formula & symmetry & expt. & method & bulk modulus K [GPa] \\
\hline
trigonal AsGa2InP2 & P3m1 & - & PET-OMAD-S (machine-learned potential) & 68 \\
cubic AuCo3 & Pm-3m & - & DFT-PBEsol & 214 \\
rock salt SY & - & bulk modulus = 93 GPa (powder, high-pressure energy-dispersive XRD) & DFT-PBE & 95 \\
rhombohedral Ga2In5N7 & R3m & - & PET-MAD-S 1.6+D3(BJ) (machine-learned potential) & 151 \\
tetragonal GeHfN8Si4 & I-4 & - & PET-OMat-S (machine-learned potential) & 211 \\
Hg7Se2Te5 & Cm & - & Stillinger-Weber (force field) & 45 \\
cubic GaN & - & GaN (wurtzite, P63mc): bulk modulus = 187 GPa (high-pressure X-ray diffraction) & GFN1-xTB (tight binding) & 98 \\
cubic NiPd3Sn4Zr4 & P-43m & - & DFT-PBE & 119 \\
PtNiAl2 & Pmn21 & - & SevenNet-l3i5 (machine-learned potential) & 148 \\
Na3Pb2 & Cmmm & - & DFT (LDA) & 19 \\
cubic H6MgRb2Zn & Fm-3m & - & DFT-PBEsol & 42 \\
monoclinic CdMg2O16W4Zn & C2 & - & MACE-MPA-0 (machine-learned potential) & 122 \\